VMoN₂ (#44)
functional: GGA-PBEsol
heat of formation: -0.97 eV atom⁻¹

KScO₂ (#166)
functional: LDA
volume per atom: 12.9 Å³/atom

fcc Ca (Fm-3m), -1% biaxial strain in the (111) plane
functional: PET-OMat-S (machine-learned potential)
volume per atom: 41.4 Å³/atom
experimental value: unstrained Ca (Fm-3m): volume 43.34 Å³/atom (diffraction)

B2 HfRu, lattice fixed to that of LuRu
functional: r²SCAN
N(E) within ~0.2 eV of EF: 0.166 states/eV per atom
mean magnitude of the group velocity on the Fermi surface: 5.827 10⁵ m/s

zinc-blende ZnS
functional: HSE06
calculated Eg^dir: 3.478 eV
experimental value: band gap 3.6 eV (sphalerite, at Γ)

rutile SnO₂ (#136), -2.4% biaxial (001) strain at constant perpendicular cell length
functional: HSE06@PBE
calculated Eg^dir: 3.231 eV
experimental value: unstrained SnO2 (P42/mnm): band gap 3.6 eV (bulk)

CdAlGaS₄ (#82)
functional: PET-OMAD-S (machine-learned potential)
heat of formation: -0.84 eV atom⁻¹

Sr₂PdSe₃ (#71)
functional: TPSS
heat of formation: -1.43 eV atom⁻¹

NbO (Pm-3m), at 6 GPa
functional: GGA-PBEsol
remark: without LO-TO splitting
top zone-centre optical mode: 539 1/cm

epsilon-FeSi (#198), under an applied pressure of 12 GPa
functional: PBE0
remark: doubtful
calculated bandgap: 1.83 eV
experimental value: FeSi (ε, B20, P213) at ambient pressure: band gap 0.06 eV

TiZrC₂ (#141)
functional: LDA
calculated bandgap: 0.00 eV

MoP (P-6m2), -0.8% uniaxial strain along [0001]
functional: r²SCAN
phonon-limited basal-plane resistivity at room temperature: 12.36 μΩ cm
ρph(300 K) along c: 8.942 μΩ cm
λep: 0.274
electronic mean free path at room temperature: 10.70 nm

ZnGeN2 (R-3m), -2.4% biaxial strain in the (0001) plane
functional: GGA-PBEsol
aggregate shear-wave velocity VS: 3.971 km/s
Debye temperature from elastic constants: 631.8 K

Ti₂CGe MAX phase (#194), [0001] axis strained uniaxially by +1.5%
functional: r²SCAN
remark: doubtful
N(E) within ~0.2 eV of EF: 0.393 states/eV per atom

TiNbAl2 (I4/mmm)
functional: GGA-PBEsol
elastic stiffness constant C13: 108.8 GPa
elastic stiffness constant C33: 193.1 GPa
elastic stiffness constant C44: 122.4 GPa
Drude plasma energy ħω_p averaged over directions: 4.733 eV
intraband plasma frequency ωp (E ∥ ab): 4.532 eV
bare c-axis plasma frequency ωp,c: 5.112 eV

ZrCo₂Si₂ (#69)
functional: GGA-PBEsol
crystal density: 6.698 g cm⁻³
average nearest-neighbor distance ⟨dNN⟩: 2.350 Å
Zr–neighbour distance averaged over the 16 closest atoms: 2.949 Å

TaRuRhCu (#99)
functional: r²SCAN
basal-plane ρλ: 13.32 10⁻¹⁶ Ω m²
out-of-plane (c-axis) ρλ product: 22.61 10⁻¹⁶ Ω m²

K (Im-3m)
functional: GGA-PBEsol
electron-phonon resistivity at 300 K: 5.9 μΩ cm
experimental value: resistivity 7.14 μΩ cm (298 K)

ZnTe (#216), (111) plane strained biaxially by +0.5%
functional: PBEsol on HSE06 bands + SOC
direction-averaged μe at room temperature: 1407 cm² V⁻¹ s⁻¹
average electron mobility in the strained plane at room temperature: 1416 cm² V⁻¹ s⁻¹
μe,⊥(300 K) along the strain-plane normal: 1387 cm² V⁻¹ s⁻¹
orientation-averaged mobility of holes at room temperature: 176.7 cm² V⁻¹ s⁻¹
mean μp within the strained plane at room temperature: 141.2 cm² V⁻¹ s⁻¹
component of the hole mobility tensor normal to the strained plane at room temperature: 247.7 cm² V⁻¹ s⁻¹
experimental value: unstrained ZnTe (F-43m): hole mobility 100 cm²/(V s) (298 K); unstrained ZnTe (zincblende, F-43m): electron mobility 340 cm²/(V s) (300 K, intrinsic)

BaGe (Cmcm), on the lattice of BaSi
functional: GGA-PBEsol
average nearest-neighbor distance ⟨dNN⟩: 2.942 Å
⟨d⟩ from the Ge site to its 2 NNs: 2.552 Å

HfTaC₂ (#164)
functional: SevenNet-l3i5 (machine-learned potential)
heat of formation: -0.42 eV atom⁻¹

LiYTe₂ (#166)
functional: PET-OMAD-S (machine-learned potential)
polycrystalline shear modulus in the Voigt-Reuss-Hill approximation: 22.15 GPa
Hill-averaged Young's modulus: 53.25 GPa
elastic stiffness constant C11: 66.85 GPa
elastic stiffness constant C12: 12.27 GPa
elastic stiffness constant C13: 14.83 GPa
elastic stiffness constant C33: 51.69 GPa

Li2AuSn (F-43m), at 8 GPa
functional: LDA
volume per atom: 14.8 Å³/atom
experimental value: Li2AuSn (F-43m) at ambient pressure: volume 16.68 Å³/atom (diffraction)

Li₃In₂ (#166)
functional: RPBE
remark: doubtful: it includes the strain energy of another functional's geometry
heat of formation: -0.27 eV atom⁻¹
experimental value: formation enthalpy -130.5 kJ/mol (298 K, solution calorimetry in liquid tin)